First-principles data

[PBE] monoclinic GeSn2N4 [Pm]: electron effective mass = 0.14 m_e
[PBEsol] GaAlSb2 [P3m1], +0.75% uniaxial strain along [11-20]: volume = 29.0 Å³/atom
[PBEsol] tetragonal Sr2RuNbO6 [I4/m] (remark: doubtful: it includes the strain energy of another functional's geometry): formation energy = -2.52 eV/atom
[PBEsol] FeMoSi2 [P21], -1% biaxial strain in the (001) plane: volume = 12.5 Å³/atom
[PBEsol] InSbTe3, nanosheet, in-plane ε_xx = ε_yy = -1.5% (remark: doubtful): ionization potential = 4.68 eV
[AM05] CdHgV2O7 [C2]: hole mass (harmonic mean over directions) = 1.730 m_e
[PW91] trigonal barium metaantimonate [P-31m], under biaxial strain of -1.2% in the (0001) plane: calculated band gap = 2.64 eV
[PBE] cubic lead hafnium oxide [Pm-3m]: calculated smallest direct gap = 2.477 eV [experimental value: PbHfO3 (perovskite, Pbam): band gap 3.4 eV (optical measurement)]